Computed values

PBEsol+DMFT predicts that Co4NbTi5 in P4/mmm, #123 has a largest lasting moment of a d shell in the paramagnet of 0.503 μB, a largest instantaneous moment of a d shell of 1.761 μB and a mass enhancement of the quasiparticles of 1.596.

PBEsol gives the (010) surface of NbPd2 in Immm (11.7 Å film) a density of states within about 0.2 eV of the Fermi level of 0.878 states/eV per atom.

r2SCAN+D3(BJ) gives the (010) surface of Zr2YCa3N6 in C2/m, #12 (film thickness 10.0 Å) a theoretical band gap of 0.00 eV.

LDA predicts that a neutral missing S atom (Va(S)) (next to 1 Mo and 2 Ta) in VMoTa2S8 in Pmm2, #25 (24-atom supercell, elemental reference states) (remark: doubtful: it includes the strain energy of another functional's geometry) has a formation energy of 3.66 eV.

MACE-MPA-0 (machine-learned potential) gives magnesium zirconium trioxide (MgZrO3) in Pnma, #62 a volume of 11.9 Å³ per atom.

r2SCAN predicts that substitutional Sr on the Mg site (Sr(Mg)) in RuMg2H4 in Cmcm, #63 (on 1 of 16 sublattice sites) has a lattice constant a of 7.058 Å, a lattice constant b of 8.454 Å, a lattice constant c of 4.811 Å, a mean distance from the doped site to its 8 nearest neighbours of 2.523 Å and a change in volume per atom of 2.735 %.

LDA predicts that substitutional Pt on the Ir site (Pt(Ir)) in Ga4Pd3IrY2 in P-4m2, #115 (on 1 of 4 sublattice sites) (remark: doubtful: it includes the strain energy of another functional's geometry) has a substitution energy of -0.57 eV.

r2SCAN-L predicts that a neutral missing O atom (v(O)) (next to 1 Zn) in Zn2CaNa2O4 in C2/m, #12 (27-atom supercell, elemental reference states) (remark: doubtful: it includes the strain energy of another functional's geometry) has a formation energy of 4.43 eV.

PET-MAD-S 1.6 (machine-learned potential) gives Hf substituting for Ta in Ta2CoAl3 in R-3m (1 in 8) a substitution energy of -0.11 eV.

PBEsol predicts that the (10-11) surface of Ag6Au7 in R-3m, #166 (film thickness 4.6 Å) (remark: doubtful: the k-mesh, or the interpolation on it, may be too coarse) has a density of states within about 0.2 eV of the Fermi level of 0.249 states/eV per atom.

LDA gives ZnMgCu7Ca3 in R3m, #160 (remark: doubtful: it includes the strain energy of another functional's geometry) a formation energy of -0.11 eV per atom.

SCAN+rVV10 gives substitutional W on the Si site (W(Si)) (site 1 of 5) in carborundum (SiC) in P3m1, #156 (on 1 of 20 sublattice sites) a theoretical widest gap near the Fermi level of 1.214 eV and a theoretical gap between filled and empty levels of 0.000 eV. In the lab, undoped SiC (3C) shows a band gap of 2.3 eV (indirect; same value listed for 0 K and room temperature).

HSE06 gives a (100) film of Y4Ru3Ni (about 7 Å thick ({110} on the underlying cubic axes), with Co for the outermost Ni) a magnetic moment of 0.33 μB per atom.

MACE-MPA-0 (machine-learned potential) predicts that the (100) surface of Ge2Te2S in Cmc21 (5.8 Å film) has a surface energy of 0.23 J/m².

WC predicts that Bi2Ba4S in C2/m, #12 has an electron effective mass of 0.11 electron masses.

r2SCAN gives In2AsBi in I-42d, #122 a theoretical gap between filled and empty levels of 0.000 eV.

PBEsol predicts that the (101) surface of SnCs2Br4I2 in I4/mmm, #139 (film thickness 12.8 Å) has a theoretical smallest direct gap of 0.961 eV. When SnCs2Br4I2 (alloy, Fm-3m) is measured, the optical gap is 1.63 eV (film, UV-vis-NIR absorption edge).

PBEsol gives a neutral missing Cu atom (v(Cu)) in AlCuPtZr in F-43m, #216 (32-atom supercell, elemental reference states) a formation energy of 0.17 eV.

PBEsol gives the (001) surface of perovskite yttrium orthochromite (film thickness 10.4 Å) (remark: not the ground state) an ionization energy of 3.85 eV.

PBEsol predicts that ordered Sr0.5Ca0.5Mg2Ag in Pmm2, #25 has a volume of 25.4 Å³ per atom.

r2SCAN gives the (010) surface of PtLaMg2 in Cmcm, #63 (film thickness 15.5 Å) a surface energy of 0.91 J/m².

PBEsol gives a neutral Cr-on-Sn antisite in CrSnO4 in I-4m2 (30-atom cell) a mean outward shift of the defect site's first shell of neighbours of -0.147 Å and a largest shift of a host atom of 0.194 Å.

HSE06 predicts that a neutral Ag-on-Si antisite (Ag(Si)) (site 1 of 3) in AgNi3La2Si4 in P-4m2, #115 (30-atom supercell, elemental reference states) (remark: doubtful: it includes the strain energy of another functional's geometry) has a formation energy of 1.92 eV.

LDA predicts that ZrHfCGe in P-6m2, #187 has a density of states within about 0.4 eV of the Fermi level of 0.363 states/eV per atom.